{"compound": "BaSrHf2O6", "space_group": "P4/mmm", "method": "DFT (PBE)", "cell volume per atom [Å^3/atom]": 15}
{"compound": "monoclinic Ga₃P₂As", "space_group": "Cc", "system": "(001)-plane biaxial strain: -2%", "method": "DFT (PBEsol)", "cell volume per atom [Å^3/atom]": 20}
{"compound": "orthorhombic niobium phosphide (Nb₂P₅)", "space_group": "Pnma", "system": "(001)-plane biaxial strain: +1%", "method": "DFT (PBE)", "cell volume per atom [Å^3/atom]": 16}
{"compound": "cubic RbGeI₃ (rubidium germanium triiodide)", "space_group": "Pm3̄m", "method": "DFT (PBEsol)", "cell volume per atom [Å^3/atom]": 39, "measured": "volume = 43.07 Å³/atom (diffraction)"}
{"compound": "PtNiGeSi", "space_group": "Pmc21", "system": "+3% uniaxial strain along [001]", "method": "DFT (PBE)", "cell volume per atom [Å^3/atom]": 15}
{"compound": "Ge4O5", "space_group": "I4/m", "method": "DFT (PBE)", "cell volume per atom [Å^3/atom]": 15}
{"compound": "trigonal Ca₂NH (dicalcium nitride hydride)", "space_group": "P3̄m1", "method": "DFT (PBEsol)", "cell volume per atom [Å^3/atom]": 16, "measured": "Ca2NH (Fd-3m): volume = 16.28 Å³/atom (293 K, diffraction)"}
{"compound": "orthorhombic platinum palladium germanide (PtPdGe₂)", "space_group": "Pmn2₁", "system": "under an applied pressure of 7.5 GPa", "method": "PET-OMat-S (machine-learned potential)", "cell volume per atom [Å^3/atom]": 16}
{"compound": "rhombohedral NaBiS₂ (sodium bismuth disulfide)", "space_group": "R3̄m", "method": "revPBE", "cell volume per atom [Å^3/atom]": 26}
{"compound": "hexagonal AgAl₃ intermetallic", "space_group": "P6̄m2", "method": "DFT (PBE)", "cell volume per atom [Å^3/atom]": 17}
{"compound": "orthorhombic RbCeOSe", "space_group": "Pmm2", "system": "(001)-plane biaxial strain: +3.6%", "method": "DFT (PBEsol)", "cell volume per atom [Å^3/atom]": 31}
{"compound": "monoclinic titanium tin oxide (Ti₂SnO₆)", "space_group": "C2", "system": "(001)-plane biaxial strain: -1%", "method": "rigid-ion Morse (force field)", "cell volume per atom [Å^3/atom]": 20}
{"compound": "rhombohedral Cd₂SeTe", "space_group": "R3̄m", "method": "DFT (PBE)", "cell volume per atom [Å^3/atom]": 26}
{"compound": "SiGe", "space_group": "R-3m", "system": "-1.5% biaxial strain in the (11-20) plane", "method": "GFN1-xTB (tight binding)", "cell volume per atom [Å^3/atom]": 23}
{"compound": "trigonal HgZn₃S₃Se", "space_group": "P3m1", "system": "+2% strain applied along the [11̄00] axis", "method": "Stillinger-Weber (force field)", "cell volume per atom [Å^3/atom]": 22}
{"compound": "pyrite-type germanium oxide", "system": "under an applied pressure of 3 GPa", "method": "rigid-ion Morse (force field)", "cell volume per atom [Å^3/atom]": 9, "measured": "GeO2 (P42/mnm) at ambient pressure: volume = 9.26 Å³/atom (diffraction)"}
{"compound": "PdNi3Ag2Sn2", "space_group": "Pm", "system": "+0.75% biaxial strain in the (010) plane", "method": "DFT (PBE)", "cell volume per atom [Å^3/atom]": 16}
{"compound": "PtBi2", "space_group": "P31m", "method": "DFT (PBE)", "cell volume per atom [Å^3/atom]": 27, "measured": "PtBi2 (Pa-3): volume = 25.09 Å³/atom (diffraction)"}
{"compound": "orthorhombic Cd₂SSe", "space_group": "Amm2", "method": "r²SCAN+rVV10", "cell volume per atom [Å^3/atom]": 23}
{"compound": "orthorhombic PtNi₅ intermetallic", "space_group": "Pmmm", "method": "EAM (force field)", "cell volume per atom [Å^3/atom]": 11}
{"compound": "trigonal zirconium indium sulfide (Zr₂InS₃)", "space_group": "P3̄m1", "system": "under an applied pressure of 0.5 GPa", "method": "DFT-LDA", "cell volume per atom [Å^3/atom]": 20}
{"compound": "La2PN", "space_group": "P4/mmm", "method": "DFT (PBE)", "cell volume per atom [Å^3/atom]": 24}
{"compound": "wurtzite gallium(III) antimonide", "method": "DFT-LDA", "cell volume per atom [Å^3/atom]": 28}
{"compound": "orthorhombic barium zirconium titanium oxide (Ba₂ZrTiO₆)", "space_group": "Pmm2", "method": "MACE-MPA-0 (machine-learned potential)", "cell volume per atom [Å^3/atom]": 15}